{"formula": "VSn2S6", "case": "two-dimensional structure, -1% biaxial strain in its plane", "xc": "DFT-PBEsol", "spin polarisation near the Fermi level [%]": 90.99, "highest spin moment of any atom [Bohr magnetons]": 0.944, "ΔE vs. the undeformed cell [meV per atom]": 2.309, "mean normal membrane stress (tension positive) [N/m]": -0.914}
{"formula": "NaZnAs", "sg": "No. 129", "case": "on the lattice of NaZnSb", "xc": "HSEsol", "computed minimum direct band gap [eV]": 0.678}
{"formula": "SnSi2Ge3", "sg": "No. 44", "case": "-3% uniaxial strain along [010], other dimensions held", "xc": "SevenNet-l3i5 (machine-learned potential)", "remark": "without LO-TO splitting", "highest-frequency Γ mode without LO–TO splitting [cm-1]": 365}
{"formula": "Sr2ZrVO6", "sg": "P4/mmm", "case": "+3% biaxial strain in the (001) plane", "xc": "DFT-PBEsol", "remark": "doubtful: it includes the strain energy of another functional's geometry", "ΔE vs. the undeformed cell [meV per atom]": 39.05}
{"formula": "cubic perovskite CsCdBr3", "sg": "Pm-3m", "xc": "SevenNet-0 (machine-learned potential)", "Voigt–Reuss–Hill shear modulus [GPa]": 10.40, "Young's modulus (Voigt–Reuss–Hill average) [GPa]": 27.51, "elastic constant C11 [GPa]": 44.02, "elastic constant C12 [GPa]": 16.83, "elastic constant C44 [GPa]": 8.68, "Poisson's ratio νH in the Hill approximation": 0.323, "observed": "CsCdBr3 (P63/mmc): shear modulus 4.5 GPa (single crystal, G44=G55, approximate)"}
{"formula": "Ti5NbC3N3", "sg": "Cm", "case": "-0.8% uniaxial strain along [100]", "xc": "PET-OMat-S (machine-learned potential)", "V/N [Å^3/atom]": 10.1}
{"formula": "Sn2Ge2SSe3", "sg": "Pm", "case": "+2.4% biaxial strain in the (001) plane", "xc": "PBE0", "remark": "doubtful: the k-points may have missed a band edge, or a crossing of bands", "computed bandgap [eV]": 1.88}
{"formula": "kesterite Cu2HgSnSe4", "xc": "DFT-PBE", "V/N [Å^3/atom]": 25.6, "observed": "Cu2HgSnSe4 (I-42m): volume 24.25 Å³/atom (diffraction)"}